First-principles data

EuScMn4P4 (P2/m) / GGA-PBEsol / density of states within about 0.2 eV of the Fermi level 0.784 states/eV per atom / spin polarisation near the Fermi level 19.51 % / largest spin moment on one atom 6.353 μB
Fe2Pt3Ni3 (P-4m2), -2% biaxial strain in the (001) plane / GGA-PBEsol / density of states within about 0.2 eV of the Fermi level 0.893 states/eV per atom / spin polarisation near the Fermi level -54.21 % / largest spin moment on one atom 2.993 μB / energy relative to the unstrained cell 10.89 meV/atom / mean in-plane stress, positive in tension -7.028 GPa
SbNiS3 (C2/m), at 3 gigapascals / LDA / density of states within about 0.2 eV of the Fermi level 0.452 states/eV per atom
PbTiCSn (Pmm2), at 2 GPa / PBE+D3(BJ) / density of states within about 0.2 eV of the Fermi level 0.573 states/eV per atom
Li4CuAsF3 (P6/mmm), applied [0001]–[11-20] shear of +2.4% / GGA-PBEsol / density of states within about 0.2 eV of the Fermi level 0.447 states/eV per atom / energy relative to the unstrained cell 0.057 meV/atom / shear stress 0.064 GPa
Ru5Ni (P-6m2) / LDA / density of states within about 0.2 eV of the Fermi level 0.956 states/eV per atom
ZrMoS4 (P2/m), at 8 GPa / r²SCAN / density of states within about 0.2 eV of the Fermi level 0.503 states/eV per atom
FeNi (Pm-3m) / LDA / density of states within about 0.2 eV of the Fermi level 1.564 states/eV per atom / spin polarisation near the Fermi level -83.57 % / largest spin moment on one atom 2.531 μB [experiment: Fe0.5Ni0.5 (alloy, Fm-3m): ordered moment = 2.6 μB (for Fe, neutron diffraction and magnetometry)]
CSi3 (R3m) / GGA-PBE / density of states within about 0.2 eV of the Fermi level 0.187 states/eV per atom / mean Fermi velocity 6.448 10⁵ m/s
fluorite-type nickel disilicide, at 12 gigapascals / GGA-PBE / density of states within about 0.2 eV of the Fermi level 0.290 states/eV per atom / mean Fermi velocity 6.346 10⁵ m/s / Drude plasma energy (mean over directions) 5.413 eV / resistivity times mean free path, ρλ (mean over directions) 13.29 10⁻¹⁶ Ω m² [experiment: NiSi2 (Fm-3m) at ambient pressure: plasma energy = 4.6 eV (Drude fit to optical constants)]
BaAlPb (P-6m2) / r²SCAN / density of states within about 0.2 eV of the Fermi level 0.495 states/eV per atom / mean Fermi velocity 5.770 10⁵ m/s / shear modulus (Hill average) 24.50 GPa / Young's modulus (Hill average) 59.52 GPa / elastic constant C11 74.23 GPa / elastic constant C12 25.58 GPa
antifluorite Mg2Sn (Fm-3m), at 2 GPa / LDA+SOC / density of states within about 0.2 eV of the Fermi level 0.092 states/eV per atom